First-principles data

crystal & space group & case & theory & remark & result & measured \\
\hline
tetragonal Ta$_{3}$Ga$_{2}$ & P4/mbm, #127 & spin-orbit: if heavy & the Boltzmann equation for a metal (on r2SCAN's electron-phonon coupling, with PBEsol's spin-orbit correction) & - & phonon-limited electrical resistivity at 300 K 18.90 μΩ-cm; minimum over directions of the phonon-limited resistivity ρ at 300 K (r2SCAN, with SOC correction if any) 11.23 μΩ-cm; maximum-to-minimum directional resistivity ratio from r2SCAN with any spin-orbit coupling correction 2.56; electronic mean free path ℓ at T = 300 K from r²SCAN, with any spin–orbit coupling correction included 11.1 nm; Drude relaxation time at 300 K (r2SCAN, with any spin-orbit correction) 19.4 fs; r2SCAN resistivity of a square wire of width 8 nm at 300 K, including any spin-orbit correction 22.4 μΩ-cm & - \\
tetragonal MnCoRhSi & P4/nmm, #129 & - & phonons alone in PBEsol, with the spins held in order, at 300 K & - & phonon-limited electrical resistivity at 300 K 16.62 μΩ-cm; electron MFP for e-ph scattering ℓ$_{e}$-ph(300 K) 11.7 nm & - \\
GdMnNi4 & F-43m & - & phonons alone in PBEsol, with the spins held in order, at 300 K & - & phonon-limited electrical resistivity at 300 K 25.26 μΩ-cm; electron MFP for e-ph scattering ℓ$_{e}$-ph(300 K) 11.3 nm & - \\
hexagonal MnAlB$_{4}$ & P6/mmm, #191 & - & phonons alone in PBEsol, with the spins held in order, at 300 K & - & phonon-limited electrical resistivity at 300 K 30.58 μΩ-cm; electron MFP for e-ph scattering ℓ$_{e}$-ph(300 K) 5.9 nm & - \\
Y3C2 & R-3m & spin-orbit: if heavy & phonons alone in r2SCAN, at 300 K & - & phonon-limited electrical resistivity at 300 K 30.78 μΩ-cm; electronic mean free path ℓ at T = 300 K from r²SCAN, with any spin–orbit coupling correction included 14.3 nm & - \\
CaNiAl4As2 & R-3m & spin-orbit: if heavy & phonons alone in r2SCAN, at 300 K & - & phonon-limited electrical resistivity at 300 K 30.44 μΩ-cm; electronic mean free path ℓ at T = 300 K from r²SCAN, with any spin–orbit coupling correction included 16.2 nm & - \\
rhombohedral Ru$_{4}$ZnSi$_{3}$ & R-3m, #166 & spin-orbit: if heavy & phonons alone in r2SCAN, at 300 K & - & phonon-limited electrical resistivity at 300 K 11.10 μΩ-cm; electronic mean free path ℓ at T = 300 K from r²SCAN, with any spin–orbit coupling correction included 12.6 nm & - \\
trigonal Ni$_{2}$GaAl$_{2}$ & P3m1, #156 & spin-orbit: if heavy & phonons alone in r2SCAN, at 300 K & - & phonon-limited electrical resistivity at 300 K 5.43 μΩ-cm; electronic mean free path ℓ at T = 300 K from r²SCAN, with any spin–orbit coupling correction included 27.4 nm & - \\
hexagonal Sc$_{2}$AlB$_{6}$ & P6/mmm, #191 & spin-orbit: if heavy & phonons alone in r2SCAN, at 300 K & - & phonon-limited electrical resistivity at 300 K 14.11 μΩ-cm; electronic mean free path ℓ at T = 300 K from r²SCAN, with any spin–orbit coupling correction included 12.0 nm & - \\
AlB2-type ScB$_{2}$ & - & spin-orbit: if heavy & phonons alone in r2SCAN, at 300 K & - & phonon-limited electrical resistivity at 300 K 8.65 μΩ-cm; electronic mean free path ℓ at T = 300 K from r²SCAN, with any spin–orbit coupling correction included 13.5 nm & resistivity = 15 μΩ cm (295 K) \\
tetragonal TaMo$_{3}$ & P4/mmm, #123 & spin-orbit: if heavy & the Boltzmann equation for a metal (on r2SCAN's electron-phonon coupling, with PBEsol's spin-orbit correction) & - & phonon-limited electrical resistivity at 300 K 4.94 μΩ-cm; maximum-to-minimum directional resistivity ratio from r2SCAN with any spin-orbit coupling correction 1.04; electronic mean free path ℓ at T = 300 K from r²SCAN, with any spin–orbit coupling correction included 19.9 nm; Drude relaxation time at 300 K (r2SCAN, with any spin-orbit correction) 20.0 fs; r2SCAN resistivity of a square wire of width 8 nm at 300 K, including any spin-orbit correction 15.7 μΩ-cm & - \\
orthorhombic MgB$_{2}$C & Amm2, #38 & spin-orbit: if heavy & phonons alone in r2SCAN, at 300 K & - & phonon-limited electrical resistivity at 300 K 15.50 μΩ-cm; electronic mean free path ℓ at T = 300 K from r²SCAN, with any spin–orbit coupling correction included 20.5 nm & - \\
MgZrFe4 & F-43m & - & phonons alone in PBEsol, with the spins held in order, at 300 K & relaxed again to a volume 9% smaller than its try's & phonon-limited electrical resistivity at 300 K 22.03 μΩ-cm; electron MFP for e-ph scattering ℓ$_{e}$-ph(300 K) 7.0 nm & - \\
tetragonal Fe$_{2}$NiPd & P4/mmm, #123 & - & phonons alone in PBEsol, with the spins held in order, at 300 K & - & phonon-limited electrical resistivity at 300 K 2.30 μΩ-cm; electron MFP for e-ph scattering ℓ$_{e}$-ph(300 K) 62.8 nm & - \\
hexagonal Sc$_{2}$BeSi$_{3}$ & P6/mmm, #191 & spin-orbit: if heavy & phonons alone in r2SCAN, at 300 K & - & phonon-limited electrical resistivity at 300 K 20.53 μΩ-cm; electronic mean free path ℓ at T = 300 K from r²SCAN, with any spin–orbit coupling correction included 16.8 nm & - \\
tetragonal Ti$_{5}$C$_{4}$O & I4/m, #87 & spin-orbit: if heavy & phonons alone in r2SCAN, at 300 K & - & phonon-limited electrical resistivity at 300 K 16.18 μΩ-cm; electronic mean free path ℓ at T = 300 K from r²SCAN, with any spin–orbit coupling correction included 8.4 nm & - \\